DFT results

crystal	symmetry	case	measured	functional	remark	result
cotunnite (PbCl2)	Pnma	-	-	DFT (PBEsol)	without LO-TO splitting	top zone-centre optical mode 219 cm⁻¹
CuCr4VS8	F-43m	-	-	DFT (PBE)	not the ground state	ρ_calc 3.890 g/cm³; mean nearest-neighbour (NN) spacing 2.326 Å; unit-cell parameter a 9.962 Å; mean V-site bond distance (CN = 4) 2.303 Å
Ta4GeC3	P-43m	-	-	DFT (PBEsol)	-	ρ_calc 10.85 g/cm³; mean nearest-neighbour (NN) spacing 2.144 Å; unit-cell parameter a 5.032 Å; mean Ta-site bond distance (CN = 4) 2.198 Å
LiFePO4	R-3	+4.5% biaxial strain in the (0001) plane	unstrained LiFePO4 (orthorhombic olivine, Pnma): saturation moment per atom = 0.6286 μB (single crystal, in a saturating field, 5 K, pulsed-field magnetization)	DFT (PBE)	not the ground state	net spin moment 0.00 μ_B/atom
PdPt2Te3	Cmc2_1	-	-	DFT (PBE)	-	formation energy -0.26 eV per atom
Ca2Mn2N	P4/mmm	-	-	DFT (PBE)	-	unit-cell parameter a 5.060 Å; unit-cell parameter c 3.743 Å; ρ_calc 3.536 g/cm³; mean nearest-neighbour (NN) spacing 2.390 Å; minimum first-shell distance around Mn 1.872 Å; maximum first-shell Mn–neighbour separation r_max 3.147 Å
PtPdSi2	P2_1/m	-	-	DFT (PBE)	-	minimum first-shell distance around Pd 2.443 Å; maximum first-shell Pd–neighbour separation r_max 2.916 Å
Cr2Si	P-3m1	ε_biax = -0.8% in the (11-20) plane	-	DFT (PBE)	doubtful	strain perpendicular to the (11-20) plane 0.678 %